First-principles data

At the HISS+SOC level, VPd (space group P4/mmm) shows a lowest optical phonon at the zone centre (negative if imaginary) of 171.0 cm⁻¹.
According to HSE06, InGa₅N₃As₃ (space group P3m1) (remark: doubtful: it includes the strain energy of another functional's geometry) has a formation energy of -0.04 eV per atom.
According to SevenNet-0 (machine-learned potential), Hf6PtAl2 (space group P-62m) has a volume of 20.4 Å³ per atom.
At the GGA-PBEsol level, HgSiF6 (space group R-3) (on the lattice of HgGeF6) shows a static dielectric constant of 7.2.
At the DD-RSH-CAM level, CdIn₂SiN₄ (space group I4̄2m) (at 10 GPa) shows a computed smallest direct gap of 2.550 eV.
At the r²SCAN level, TiPtAl5 (space group P4/mmm) shows a phonon-limited resistivity at 300 K of 24.7 μΩ cm.
According to GGA-PBEsol, AlB₂Sb₃ (space group P3m1) has a volume of 21.2 Å³ per atom.
At the PET-OMAD-S (machine-learned potential) level, TaMo₃ (space group P4/mmm) shows an elastic constant C44 of 67.80 GPa, a Poisson's ratio (Hill average) of 0.343, a longitudinal speed of sound in a polycrystal of 5.341 km/s, a transverse speed of sound in a polycrystal of 2.614 km/s and an elastic Debye temperature of 348.1 K.
At the r²SCAN+D3(BJ) level, ordered InSe₀.₇₅S₀.₂₅ (space group R3m) shows a lowest optical phonon at the zone centre (negative if imaginary) of 18.46 cm⁻¹.
At the PET-MAD-S 1.6 (machine-learned potential) level, V₂S₃ (space group R3̄c) shows a lowest optical phonon at the zone centre (negative if imaginary) of 157.0 cm⁻¹.
According to TASK, CuCNSe (space group R3m) has an electron effective mass of 1.24 electron masses.
At the PET-MAD-S 1.6 (machine-learned potential) level, AlGa2NAs2 (space group Imm2) shows a formation energy of -0.40 eV per atom.
At the PET-OMat-S (machine-learned potential) level, LiMoOsAl (space group F4̄3m) (+1.2% biaxial strain in the (001) plane) shows an energy relative to the unstrained cell of 3.084 meV/atom and a mean in-plane stress, positive in tension of 2.957 GPa.
At the GGA-PBEsol level, TaWMo₂C₄ (space group P2/m) (remark: without LO-TO splitting) shows a highest zone-center phonon of 708 cm⁻¹.
At the GW (G0W0@r²SCAN) level, AgP₂ (space group P2₁/c) (-1% biaxial strain in the (100) plane) shows a computed band gap of 0.96 eV.
According to WC, Ca₂Ag₃ (space group P3̄m1) has a volume of 25.2 Å³ per atom.
According to AM05, Bi₂Se₃ (space group P2₁/m) (remark: doubtful) has a mean electronic relative permittivity of 14.68 and a long-wavelength refractive index (mean over directions) of 3.831. Measurements on Bi2Se3 (R-3m) find an electronic permittivity of 29 (in the basal plane, 298 K, from oscillator fit, free-carrier term separated, infrared reflectance).
According to LDA, MoNi₂Si₂ (space group P4/mbm) has a density of states within about 0.2 eV of the Fermi level of 0.159 states/eV per atom.
According to r²SCAN+D3(BJ), Ra2ZrSnO6 (space group Fm-3m) (+1% biaxial strain in the (001) plane) has a mean electronic relative permittivity of 4.389, a long-wavelength refractive index (mean over directions) of 2.095 and a birefringence (extraordinary less ordinary index) of -0.001.
According to WC, Ti₂Bi (space group I4/mmm) has a computed band gap of 0.00 eV.
According to SevenNet-0 (machine-learned potential), Mg₂ScTi₃C₂Sn₂ (space group Fmmm) has a volume of 16.4 Å³ per atom.
According to r²SCAN, GaAl₃As₂Sb₂ (space group P4̄m2) (on the lattice of GaAl3P2Sb2) has a mean distance to the nearest neighbour of 2.498 Å and a mean distance from the As site to its 4 nearest neighbours of 2.454 Å.
According to HSE06, Sc₃AlN (space group P6₃/mmc) has a formation energy of -1.06 eV per atom.
At the r²SCAN level, Zn2SeTe (space group P-4m2) (+1% uniaxial strain along [001]) shows a lattice constant a of 4.157 Å, a lattice constant c of 5.933 Å, a density of 5.464 g/cm³, a mean distance to the nearest neighbour of 2.524 Å, a shortest distance from Te to its first shell of neighbours of 2.616 Å and a longest distance from Te to its first shell of neighbours of 2.616 Å.
At the GGA-PBEsol level, CsRb₂InBr₄ (space group P2/m) shows a volume of 40.2 Å³ per atom.
At the r²SCAN level, ZnGa₂SnN₄ (space group I4̄2m) shows a computed smallest direct gap of 1.082 eV.
According to PBEsol+DMFT, HfNb₂ (space group P6̄m2) has a largest lasting moment of a d shell in the paramagnet of 0.180 μB, a largest instantaneous moment of a d shell of 1.757 μB and a mass enhancement of the quasiparticles of 1.101.
At the r²SCAN level, Ba2OTe (space group P4/nmm) shows a lattice constant a of 5.070 Å, a lattice constant c of 10.06 Å and a mean distance from the Ba site to its first shell of neighbours of 2.639 Å. Measurements on it find a = 5.034, c = 9.944 Å (single crystal, 200 K, single-crystal X-ray diffraction).
At the r²SCAN level, Rh₃Pd₃Zn₃InGa₂ (space group Cmm2) shows a formation energy of -0.58 eV per atom.
At the r²SCAN level, La₃CuSnSe₇ (space group P6₃) (-4.5% uniaxial strain along [11-20]) (remark: without LO-TO splitting) shows a highest zone-center phonon of 246 cm⁻¹.
At the rSCAN level, Ag3Ga (space group P-6m2) shows a volume of 17.0 Å³ per atom.
According to r²SCAN+D3(BJ), Pt₄Te₃SSe₄ (space group Cm) has a mean distance from S to its 3 nearest neighbours of 2.463 Å and a mean distance from Te to its 3 nearest neighbours of 2.663 Å.